Computed values

Zr2TaSn in Cmcm; HISS; density of electronic states g(E) within roughly 0.2 eV on either side of the Fermi level 0.632 states/eV per atom
Zr2TaC3 in Immm; PBEsol; volume 12.0 Å³ per atom
Ca2AsI in R-3m; LDA; volume 28.5 Å³ per atom; vs observed: volume 31.10 Å³/atom (diffraction)
Li3SbS3Te in R3m; LDA; calculated energy gap 1.14 eV
Ti4AlC2Se in P-6m2; HSE06; calculated energy gap 0.00 eV
brookite (TiO2), +2.25% shear strain between [100] and [001]; HSE06; average distance from each atom to its closest neighbor 1.873 Å; minimum first-shell coordination distance d_min of Ti 1.846 Å; longest Ti bond length in the first coordination shell 2.067 Å
ordered Hf1.5Zr0.5Sb in C2/m; PBEsol; volume 21.5 Å³ per atom
ordered Mg0.5Zn0.5S0.75Te0.25 in R3m, +1.5% biaxial strain in the (0001) plane, other dimensions held; TM (remark: doubtful: the cell isn't fully relaxed); calculated energy gap 0.52 eV